AgCu<sub>3</sub>O<sub>2</sub> (0001) surface in R-3m, t<sub>film</sub> = 12.5 Å / LDA / calculated smallest direct gap 0.845 eV
monoclinic GaTe in C2/m, sheet, 1 layer / LDA / calculated smallest direct gap 1.438 eV [experimental value: GaTe (C2/m): band gap = 1.67 eV (nanostructure, 4 layers, room-temperature photoluminescence peak)]
ordered Ga<sub>0.6</sub>Al<sub>0.4</sub>P (11-20) surface in R3m, t<sub>film</sub> = 3.9 Å / HSE06+D3(BJ) / calculated smallest direct gap 2.916 eV
Hf<sub>2</sub>ZrS<sub>4</sub>Te<sub>2</sub> in C2/m / HSE06@PBE / calculated smallest direct gap 1.584 eV
Si<sub>2</sub>N<sub>2</sub>O, (110) thin film, approx. thickness 9 Å, As instead of the outermost N / HSE06@PBE / calculated smallest direct gap 2.193 eV
TiO<sub>2</sub>-B (100) surface, t<sub>film</sub> = 5.8 Å / vdW-DF-cx (remark: doubtful: a label or description may not fit the structure that was computed) / calculated smallest direct gap 1.835 eV [experimental value: bulk TiO2 (anatase, I41/amd): smallest direct gap = 3.98 eV (experiment quoted from earlier work)]
cinnabar HgTe (10-10) surface, t<sub>film</sub> = 9.6 Å / HSE06@PBE / calculated smallest direct gap 1.246 eV [experimental value: bulk HgTe (zincblende, F-43m): band gap = 0.0 eV (298 K, zero-gap, direct)]
CdGePAs (11-20) surface in R3m, t<sub>film</sub> = 8.2 Å / LDA / calculated smallest direct gap 0.575 eV
LiCl, (110) thin film, thickness t ≈ 7 Å / HSE06@PBE / calculated smallest direct gap 6.391 eV
Sc<sub>2</sub>TiSiO<sub>7</sub> (010) surface in Cm, t<sub>film</sub> = 13.0 Å / HSE06 / calculated smallest direct gap 5.656 eV
ZnSO<sub>4</sub> in I-4 / HSE06@PBE / calculated smallest direct gap 6.841 eV
cubic CaF<sub>2</sub> (111) surface, t<sub>film</sub> = 12.7 Å / HSE06@PBE / calculated smallest direct gap 8.888 eV [experimental value: bulk CaF2 (Fm-3m): smallest direct gap = 12.1 eV (far-UV reflectance)]
HfSiO4 in P63mc, (10-10) surface, 5.1 Å film / revTPSS / calculated smallest direct gap 4.862 eV
PbSnBr4 in C2/m, sheet, 2 layers / WC / calculated smallest direct gap 2.450 eV
ordered In<sub>0.2</sub>Ga<sub>0.8</sub>P in Imm2 / PBE / calculated smallest direct gap 1.186 eV
ZnO (11-20) surface, t<sub>film</sub> = 9.9 Å / HSE06 / calculated smallest direct gap 2.850 eV [experimental value: bulk ZnO (P63mc): band gap = 3.4 eV]
MgZnCl4 in P2/m, sheet, 2 layers / HSE06@PBE / calculated smallest direct gap 6.051 eV
InGaS2 in R3m / vdW-DF / calculated smallest direct gap 1.081 eV
4H-SiC (10-10) surface, film thickness: 8.0 Å, termination: H / r²SCAN / calculated smallest direct gap 3.144 eV [experimental value: bulk SiC (cubic, F-43m): smallest direct gap = 6.0 eV (300 K)]
WMoS4 in Pm / HSE06@PBE / calculated smallest direct gap 2.126 eV [experimental value: WMoS4 (alloy, P63/mmc): smallest direct gap = 1.85 eV (photoluminescence)]
Sn<sub>2</sub>CGe (11-20) surface in R3m, t<sub>film</sub> = 4.0 Å / RPBE / calculated smallest direct gap 0.620 eV
Ba<sub>2</sub>YNbO<sub>6</sub>, (110) thin film, thickness t ≈ 9 Å / HSE06 / calculated smallest direct gap 3.553 eV
InS in C2/m, 2D sheet, 1 layer thick / PBEsol+D3(BJ) / calculated smallest direct gap 2.176 eV [experimental value: bulk InS (orthorhombic, Pnnm): smallest direct gap = 2.58 eV (single crystal, 10 K, optical absorption)]
Cd3STe2 in I-4m2, (100) surface, 6.8 Å film / HSE06@PBE / calculated smallest direct gap 1.860 eV
ordered Ga<sub>0.5</sub>Al<sub>0.5</sub>Sb (11-20) surface in P3m1, t<sub>film</sub> = 6.6 Å / PBE / calculated smallest direct gap 0.929 eV
GeSiCSn in R3m, (11-20) surface, 3.7 Å film / PBEsol / calculated smallest direct gap 0.954 eV
Mg<sub>2</sub>ZnO<sub>3</sub> (010) surface in Immm, t<sub>film</sub> = 8.6 Å / PBEsol0 / calculated smallest direct gap 4.661 eV
alpha-cristobalite GeO<sub>2</sub> (001) surface, t<sub>film</sub> = 9.0 Å / PBEsol / calculated smallest direct gap 2.170 eV [experimental value: bulk GeO2 (rutile, P42/mnm): band gap = 4.68 eV (10 K, optical absorption)]
anatase HfO<sub>2</sub> in I4<sub>1</sub>/amd / HSE06 / calculated smallest direct gap 6.249 eV [experimental value: HfO2 (monoclinic, P21/c): smallest direct gap = 5.61 eV (powder, 300 K, diffuse reflectance)]
Si<sub>2</sub>CO<sub>2</sub> in I-4m2, 2D sheet, 3 ML / HSE06@PBE / calculated smallest direct gap 4.053 eV
tetragonal GeS2 in I-42d, (110) surface, 5.9 Å film / HSE06@PBE / calculated smallest direct gap 3.096 eV
InGa<sub>2</sub>P<sub>3</sub> in Cmc2<sub>1</sub> / PBEsol+D3 / calculated smallest direct gap 1.073 eV